{"compound": "CoRuF6 (cobalt ruthenium fluoride)", "space_group": "P312, no. 149", "method": "r2SCAN meta-GGA", "largest on-site spin moment [Bohr magnetons]": 2.823}
{"compound": "WNi7 intermetallic", "space_group": "Fm-3m, no. 225", "system": "[111] axis strained uniaxially by +1.6%", "method": "DFT-LDA", "remark": "doubtful", "largest on-site spin moment [Bohr magnetons]": 0.000}
{"compound": "neptunium trifluoride", "space_group": "P6_3/m, no. 176", "method": "r2SCAN meta-GGA", "largest on-site spin moment [Bohr magnetons]": 3.518}
{"compound": "Sr2CrTaO6 (strontium chromium tantalum oxide)", "space_group": "P4/mbm, no. 127", "system": "ferromagnetic (100) sheets with alternating magnetization", "method": "TASK", "largest on-site spin moment [Bohr magnetons]": 2.941}
{"compound": "Fe2Se3O12", "space_group": "P2_1/c, no. 14", "method": "HSE06 hybrid DFT", "remark": "not the ground state", "largest on-site spin moment [Bohr magnetons]": 4.222}
{"compound": "W2MnTe4Se2", "space_group": "P3m1, no. 156", "method": "PBEsol+SOC", "remark": "not the ground state", "largest on-site spin moment [Bohr magnetons]": 2.930, "maximum magnitude of the site-projected orbital moment [Bohr magnetons]": 0.068}
{"compound": "K2PbMnV2O8", "space_group": "P-3m1, no. 164", "method": "PBEsol+SOC", "largest on-site spin moment [Bohr magnetons]": 4.391, "maximum magnitude of the site-projected orbital moment [Bohr magnetons]": 0.004}
{"compound": "VAu2 intermetallic", "space_group": "Cmcm, no. 63", "system": "(010) in-plane biaxial strain of +3.6%, no out-of-plane cell relaxation", "method": "r2SCAN meta-GGA", "remark": "doubtful: the result may have an error that comes from the set-up or the analysis", "largest on-site spin moment [Bohr magnetons]": 2.420}
{"compound": "BaIrPtO6", "space_group": "P312", "system": "+1% biaxial strain in the (0001) plane, other dimensions held", "method": "r²SCAN+SOC", "largest on-site spin moment [Bohr magnetons]": 1.166, "maximum magnitude of the site-projected orbital moment [Bohr magnetons]": 0.029}
{"compound": "beta-oxygen", "space_group": "R-3m, no. 166", "method": "r²SCAN+D3(BJ)", "largest on-site spin moment [Bohr magnetons]": 0.833}
{"compound": "2H delafossite cuprous chromite", "system": "under biaxial strain of -1.5% in the (0001) plane", "method": "DFT-LDA", "largest on-site spin moment [Bohr magnetons]": 2.614, "experiment": "unstrained CuCrO2 (R-3m): ordered moment 2.8 μB (single crystal, for Cr, 5 K, neutron diffraction)"}
{"compound": "La2CrAlO6 (lanthanum chromium aluminum oxide)", "space_group": "P4/mmm, no. 123", "method": "WC", "remark": "not the ground state", "largest on-site spin moment [Bohr magnetons]": 2.211}
{"compound": "tetragonal Ba122", "space_group": "I4/mmm, no. 139", "method": "DFT (PBE)", "largest on-site spin moment [Bohr magnetons]": 1.450, "experiment": "ordered moment 0.87 μB (for Fe)"}
{"compound": "Eu3SnZnTe5", "space_group": "R3m", "system": "+1.5% biaxial strain in the (0001) plane", "method": "HSE06 hybrid DFT", "largest on-site spin moment [Bohr magnetons]": 6.971}
{"compound": "CuAs2O6", "space_group": "P-1", "system": "-0.8% uniaxial strain along [010]", "method": "CAM-B3LYP", "largest on-site spin moment [Bohr magnetons]": 0.730}
{"compound": "Ba2MnB2O6", "space_group": "R-3m, no. 166", "method": "DFT (PBEsol)", "remark": "not the ground state", "largest on-site spin moment [Bohr magnetons]": 4.457, "magnetocrystalline anisotropy energy E_MCA (positive favors an easy axis) [meV atom⁻¹]": 0.005, "uniaxial magnetocrystalline anisotropy constant K_u (positive for easy axis) [MJ/m³]": 0.058, "m_L (most magnetic element) [Bohr magnetons]": 0.001}